DFT results

Pb₄As₂ClBr (P2/m) by HSE -> E_form -0.48 eV per atom
NaAgZnSnS₄ (I4̄) by r²SCAN (remark: without LO-TO splitting) -> maximum zone-center phonon frequency (no LO-TO splitting) 342 1/cm
Ge3Sc2SeTe5 (R3m) by rVV10 -> elastic constant C33 38.01 GPa, elastic constant C44 17.99 GPa, ν_H 0.251
BaRh2Cu (R-3m) by GGA-PBEsol (remark: doubtful) -> c-axis Drude plasma frequency 0.545 eV
osmium silicide (OsSi₂) (Fm3̄m), in the unit cell of FeSi₂ by r²SCAN -> lowest zone-center optical phonon frequency (negative if imaginary) 385.4 1/cm
alpha-V₂O₅, (001) plane strained biaxially by -1% by MACE-MPA-0 (machine-learned potential) -> strain-induced change in total energy 1.956 meV per atom, mean biaxial stress (tension positive) -2.182 GPa
CdAt3 (C2) by GGA-PBEsol -> G_H 4.19 GPa, Young's modulus (Voigt–Reuss–Hill average) 10.46 GPa, ν_H 0.247, longitudinal acoustic velocity (polycrystalline average) 1.336 km/s, polycrystalline shear wave velocity 0.774 km/s
MgCu₂SiTe₄ (I4̄2m) by optB88-vdW -> K_0 52 GPa
GeSn₅C₂ (Pmm2) by GGA-PBEsol -> N(E) within ~0.2 eV of E_F 0.236 states/eV per atom
HgZn4STe4 (R3m), +0.5% uniaxial strain along [1-100] by HSE -> calculated electronic band gap 0.69 eV
sodium cadmium phosphide (NaCdP) (F4̄3m) by GGA-PBEsol -> volume per atom 21.2 Å3/atom
AlIn₃P₃Sb (Pm), ε_[100] = -2.4%, uniaxial by DFT-LDA -> strain-induced change in total energy 2.628 meV per atom, tension-positive uniaxial stress -1.336 GPa
Zr-Mn compound ZrMn₂ (I4/mmm) by r²SCAN -> D_calc 7.840 g/cm³, average distance from each atom to its closest neighbor 2.463 Å, a 2.836 Å, unit-cell parameter c 10.59 Å, mean Zr-site bond distance (CN = 8) 2.873 Å
W2AuPd3 (Pmm2), +2.4% uniaxial strain along [001], other dimensions held by CHGNet 0.3.0 (machine-learned potential) -> strain-induced change in total energy 6.680 meV per atom, tension-positive uniaxial stress 5.354 GPa
rubidium lithium yttrium chloride (RbLi₂YCl₆) (R3̄), +1.8% [0001]/[11̄00] shear strain by SCAN -> calculated electronic band gap 5.83 eV
scandium nickel germanide (ScNi₂Ge₂) (I4/mmm) by SevenNet-0 (machine-learned potential) -> G_H 21.95 GPa, Young's modulus (Voigt–Reuss–Hill average) 62.28 GPa, elastic constant C11 142.4 GPa, elastic constant C12 108.0 GPa, elastic constant C13 126.4 GPa, elastic constant C33 173.9 GPa
KHClI (Pm), at a pressure of 8 GPa by GGA-PBEsol (remark: without LO-TO splitting) -> maximum zone-center phonon frequency (no LO-TO splitting) 1216 1/cm
cristobalite-type AlPO4 (I-4), +1.5% uniaxial strain along [100] by GAM -> calculated smallest direct gap 5.441 eV
tantalum vanadium molybdenum oxide (TaV₂MoO₆) (R3), at a pressure of 5 GPa by optB88-vdW+U (remark: doubtful) -> maximum spin magnetic moment on a single atom 2.519 Bohr magnetons
LuZnAl (Imma) by SCAN+rVV10 -> volume per atom 17.9 Å3/atom
B8 AlAs, ε = +2% along [0001], all other strain components zero by r²SCAN (remark: without LO-TO splitting) -> maximum zone-center phonon frequency (no LO-TO splitting) 386 1/cm; vs observed: unstrained AlAs (zinc blende, F-43m): highest zone-centre phonon = 363 cm⁻¹ (Raman)
Ac₄Se₃STe₂ (Cm), ε_[010] = +1%, uniaxial by GGA-PBEsol -> a 17.94 Å, lattice parameter b 5.015 Å, unit-cell parameter c 8.583 Å, D_calc 7.016 g/cm³, average distance from each atom to its closest neighbor 3.069 Å, shortest S nearest-neighbour distance 2.934 Å
Ag-La-Y-Al compound AgLaYAl (F4̄3m) by HSE -> E_form -0.38 eV per atom
β1-Ni₃Si by vdW-DF-cx -> N(E) within ~0.2 eV of E_F 0.547 states/eV per atom, mean Fermi speed 1.512 10⁵ m/s
SrGe₂Te₃ (P3̄m1) by GGA-PBEsol -> volume per atom 29.2 Å3/atom
SrCaPCl (P3m1) by r²SCAN -> lowest zone-center optical phonon frequency (negative if imaginary) 104.0 1/cm, mean phonon thermal conductivity κ_ph at a temperature of 300 K 5.169 W/mK, 300 K lattice thermal conductivity (LTC) transverse to the c axis 6.208 W/mK, lattice thermal conductivity κ_L along c at 300 K 3.090 W/mK, lattice thermal conductivity (κ_xx + κ_yy + κ_zz)/3 at 300 K with one isotope per element 5.222 W/mK
1T-PdSe₂, at a pressure of 20 GPa by rev-vdW-DF2 -> volume per atom 17.1 Å3/atom; vs observed: PdSe2 (Pbca) at ambient pressure: volume = 21.20 Å³/atom (diffraction)
Ti-Pb compound Ti₅Pb (Cmmm) by r²SCAN -> lowest zone-center optical phonon frequency (negative if imaginary) 115.3 1/cm
zinc-blende SiGe, ε_[110] = +1.5%, uniaxial by HSE -> calculated smallest direct gap 2.407 eV
strontium tin telluride (SrSnTe₂) (Cm) by GGA-PBEsol -> volume per atom 34.3 Å3/atom
Rb2AuF (Cmcm) by WC -> volume per atom 29.1 Å3/atom
cadmium mercury zinc telluride (CdHg₂ZnTe₄) (P4̄m2), (110) plane strained biaxially by -2% by GGA-PBEsol -> volume per atom 32.2 Å3/atom